## LiOH [R3m], -4.5% uniaxial strain along [0001]
LDA results
mean electronic dielectric constant ε_∞: 2.650

## Sc3InN4 [Pm-3m]
GGA-PBE results
remark: doubtful
mean electronic dielectric constant ε_∞: 11.91
long-wavelength index of refraction (isotropic average): 3.452

## A-lanthanum oxide
LDA results
mean electronic dielectric constant ε_∞: 4.786
long-wavelength index of refraction (isotropic average): 2.188
birefringence n_∥ − n_⊥ relative to the optic axis: -0.025
experiment: electronic permittivity 4 (from refractive index squared), refractive index 1.89 (at 2000 nm)

## TlSe-type thallium indium disulfide
r²SCAN results
remark: doubtful
mean electronic dielectric constant ε_∞: 6.905
long-wavelength index of refraction (isotropic average): 2.628
experiment: TlInS2 (C2/c): electronic permittivity 6.55 (in the basal plane, 300 K, Wemple-DiDomenico fit to the visible and near-infrared index), refractive index 2.56 (in the basal plane, 300 K, Wemple-DiDomenico fit to the index from reflection and transmission)

## PbHgSeTe [P63mc]
PBE+D3(BJ) results
remark: doubtful
mean electronic dielectric constant ε_∞: 12.52
long-wavelength index of refraction (isotropic average): 3.538

## InGaAlP3 [P3m1]
GGA-PBEsol results
remark: doubtful
mean electronic dielectric constant ε_∞: 9.982
long-wavelength index of refraction (isotropic average): 3.159

## wurtzite CdS [P63mc], -2.4% biaxial strain in the (0001) plane, other dimensions held
GGA-PBE results
remark: doubtful
mean electronic dielectric constant ε_∞: 6.048
long-wavelength index of refraction (isotropic average): 2.459
experiment: unstrained CdS (wurtzite, P63mc): electronic permittivity 5.2 (averaged), refractive index 2.529

## cubic BaF2 [Fm-3m]
PW91 results
mean electronic dielectric constant ε_∞: 2.317
long-wavelength index of refraction (isotropic average): 1.522
birefringence n_∥ − n_⊥ relative to the optic axis: 0.000
experiment: electronic permittivity 2.16, refractive index 1.474 (CaF2 structure, at 589 nm)

## NaMgP [P6_3mc], +0.75% equibiaxial strain in (0001)
LDA results
remark: doubtful
mean electronic dielectric constant ε_∞: 7.515
long-wavelength index of refraction (isotropic average): 2.741

## rock-salt BaTe [Fm-3m]
GGA-PBEsol results
mean electronic dielectric constant ε_∞: 6.349
long-wavelength index of refraction (isotropic average): 2.520
birefringence n_∥ − n_⊥ relative to the optic axis: 0.000
experiment: electronic permittivity 5.3 (rock-salt), refractive index 2.44 (cubic, at 589 nm, 298 K)

## rubidium iodide [Pm-3m], lattice fixed to that of KI
LDA results
mean electronic dielectric constant ε_∞: 3.770
long-wavelength index of refraction (isotropic average): 1.942
birefringence n_∥ − n_⊥ relative to the optic axis: 0.000
experiment: unstrained RbI (Fm-3m): refractive index 1.64; unstrained RbI (rock-salt, Fm-3m): electronic permittivity 2.63 (square of optical refractive index)

## sodium iodide [Pm-3m]
GGA-PBEsol results
mean electronic dielectric constant ε_∞: 3.853
long-wavelength index of refraction (isotropic average): 1.963
birefringence n_∥ − n_⊥ relative to the optic axis: 0.000
experiment: NaI (Fm-3m): electronic permittivity 2.93; NaI (phase not stated): refractive index 1.7745 (at 589 nm, cubic)

## ZnTe [F-43m], +2% biaxial strain in the (001) plane
GGA-PBEsol results
remark: doubtful
mean electronic dielectric constant ε_∞: 9.223
experiment: unstrained ZnTe (F-43m): electronic permittivity 7.28

## wurtzite GaN [P63mc], on the lattice of AlN
PW91 results
mean electronic dielectric constant ε_∞: 5.432
long-wavelength index of refraction (isotropic average): 2.331
birefringence n_∥ − n_⊥ relative to the optic axis: 0.021
experiment: unstrained GaN (P63mc): electronic permittivity 5.3; unstrained GaN (wurtzite, P63mc): refractive index 2.5

## arsenic pentachloride [P2_1/c]
r2SCAN+D3(BJ) results
mean electronic dielectric constant ε_∞: 2.940
long-wavelength index of refraction (isotropic average): 1.715

## SrPbSbI [Pmm2], lattice fixed to that of SrPbAsI
PBE+D3(BJ) results
remark: doubtful
mean electronic dielectric constant ε_∞: 7.304
long-wavelength index of refraction (isotropic average): 2.703

## cesium bromide [Pm-3m], lattice fixed to that of CsCl
PBE+D3(BJ) results
mean electronic dielectric constant ε_∞: 3.309
long-wavelength index of refraction (isotropic average): 1.819
birefringence n_∥ − n_⊥ relative to the optic axis: 0.000
experiment: unstrained CsBr (Pm-3m): electronic permittivity 2.78, refractive index 1.66 (typical value)

## 4H-tin disulfide [P6_3mc], -1.6% equibiaxial strain in (0001)
r2SCAN+D3(BJ) results
mean electronic dielectric constant ε_∞: 7.065
experiment: unstrained SnS2 (P-3m1): electronic permittivity 7.6 (in the basal plane)

## CaZn2P2 [P-3m1], +2% equibiaxial strain in (0001)
GGA-PBEsol results
remark: doubtful
mean electronic dielectric constant ε_∞: 11.49
long-wavelength index of refraction (isotropic average): 3.390

## HfSnS2Se2 [P3m1], +1.5% biaxial strain in the (0001) plane
PBE+D3(BJ) results
remark: doubtful
mean electronic dielectric constant ε_∞: 9.713
long-wavelength index of refraction (isotropic average): 3.117

## YSc4InN6 [Cm], +3.6% shear strain between [010] and [001]
GGA-PBEsol results
remark: doubtful
mean electronic dielectric constant ε_∞: 10.43
long-wavelength index of refraction (isotropic average): 3.229

## InGaN2 [R-3m]
GGA-PBEsol results
remark: doubtful
mean electronic dielectric constant ε_∞: 9.614
long-wavelength index of refraction (isotropic average): 3.101

## Sr3PCl3 [Pm-3m], lattice fixed to that of Ca3PCl3
GGA-PBE results
remark: doubtful
mean electronic dielectric constant ε_∞: 5.476
long-wavelength index of refraction (isotropic average): 2.340

## B2Te5 [I4/m]
GGA-PBEsol results
remark: doubtful
mean electronic dielectric constant ε_∞: 18.07
long-wavelength index of refraction (isotropic average): 4.250

## ScInN2 [P4/mmm]
GGA-PBEsol results
remark: doubtful
mean electronic dielectric constant ε_∞: 10.88

## willemite-II silicon nitride, at 6 GPa
LDA results
mean electronic dielectric constant ε_∞: 4.656
experiment: Si3N4 (amorphous) at ambient pressure: electronic permittivity 4.2

## wurtzite GaP [P63mc], +1.6% uniaxial strain along [11-20]
GGA-PBEsol results
remark: doubtful
mean electronic dielectric constant ε_∞: 10.46
long-wavelength index of refraction (isotropic average): 3.233
experiment: unstrained GaP (F-43m): electronic permittivity 9.11 (300 K), refractive index 3.31 (typical value)

## TiGeO4 [Cmmm]
GGA-PBE results
remark: doubtful
mean electronic dielectric constant ε_∞: 6.029

## Pb3SSe2 [Immm], +2.4% biaxial strain in the (001) plane, other dimensions held
GGA-PBE results
remark: doubtful
mean electronic dielectric constant ε_∞: 17.14
long-wavelength index of refraction (isotropic average): 4.141

## diindium pentatelluride [I4/m]
GGA-PBEsol results
remark: doubtful
mean electronic dielectric constant ε_∞: 16.61
long-wavelength index of refraction (isotropic average): 4.076

## MgZn3O4 [P3m1], -2% equibiaxial strain in (0001)
GGA-PBEsol results
remark: doubtful
mean electronic dielectric constant ε_∞: 4.472

## 2H-tungsten diselenide, +2.4% equibiaxial strain in (0001)
PBE+D3(BJ) results
remark: doubtful
mean electronic dielectric constant ε_∞: 13.35